Ru3Sb4 (space group C2/m, monoclinic), uniaxially strained by +1.5% along [010] / GGA-PBEsol / calculated E_g: 0.0 eV
Cd2SeS (space group P-4m2, tetragonal), (001)-plane biaxial strain: +1.5% / GW (G₀W₀@LDA) / calculated E_g: 1.3 eV
CdI2-type magnesium iodide (space group P-3m1, trigonal), (0001)-plane biaxial strain: -0.8% / GW (G₀W₀@PBE) / calculated E_g: 5.2 eV
zirconium titanate (space group Cmmm, orthorhombic), (001) biaxial strain, ε_∥ = +2%, ε_⊥ = 0 / HSE / calculated E_g: 3.5 eV; vs measured: unstrained ZrTiO4 (alloy, Pbcn): band gap = 3.65 eV (diffuse reflectance at room temperature)
PtSnSe4 (space group P-3m1, trigonal) / HSE / calculated E_g: 0.0 eV
HfCs2S3 (space group P21/m, monoclinic) / GLLB-SC / calculated E_g: 3.1 eV
rutile tin dioxide (space group P42/mnm, tetragonal) / GGA-PBE / calculated E_g: 0.6 eV; vs measured: band gap = 3.6 eV (n-type)
ZrTiSe4 (space group P-3m1, trigonal), with the lattice vectors of HfZrSe4 / LDA / calculated E_g: 0.0 eV
HfSi4C5 (space group P3m1, trigonal) / GGA-PBE / calculated E_g: 1.1 eV
SiC7 (space group P-43m, cubic) / HSE06@PBE / calculated E_g: 3.7 eV
NiPtGeSi (space group P21, monoclinic) / WC / calculated E_g: 0.0 eV
Mg2AsBr (space group R3m, rhombohedral) / HSE / calculated E_g: 0.8 eV
NiAg (space group Pm-3m) / GGA-PBEsol / calculated E_g: 0.0 eV
CdZnO2 (space group Pmc21), +2% uniaxial strain along [001] / B3LYP / calculated E_g: 1.9 eV
AlBN2 (space group P3m1) / HSE06@PBE / calculated E_g: 4.9 eV
tetragonal Ruddlesden-Popper Hf2Sr3O7, at 10 GPa / GGA-PBEsol / calculated E_g: 3.6 eV
In3Cu5O4 (space group C2/m) / PW91 / calculated E_g: 0.0 eV
CuCo4AlSe8 (space group F-43m) / MS2 / calculated E_g: 0.8 eV
Sc3GaN4 (space group P-3m1) / GGA-PBEsol / calculated E_g: 1.2 eV
Sn2CdSeTe2 (space group P3m1) / GGA-PBEsol / calculated E_g: 0.0 eV
InSc4YN6 (space group C2/m, monoclinic) / HSE / calculated E_g: 1.8 eV
IrLi (space group P-6m2, hexagonal) / rev-vdW-DF2 / calculated E_g: 0.0 eV
MoWS2Se2 (space group P-6m2, hexagonal), at 2 GPa / PBE0 / calculated E_g: 1.6 eV; vs measured: MoWS2Se2 (alloy, P63/mmc): optical gap = 1.74 eV (nanostructure, UV-Vis absorbance)
Bi3SbTe6 (space group Pm, monoclinic) / HSEsol / calculated E_g: 0.5 eV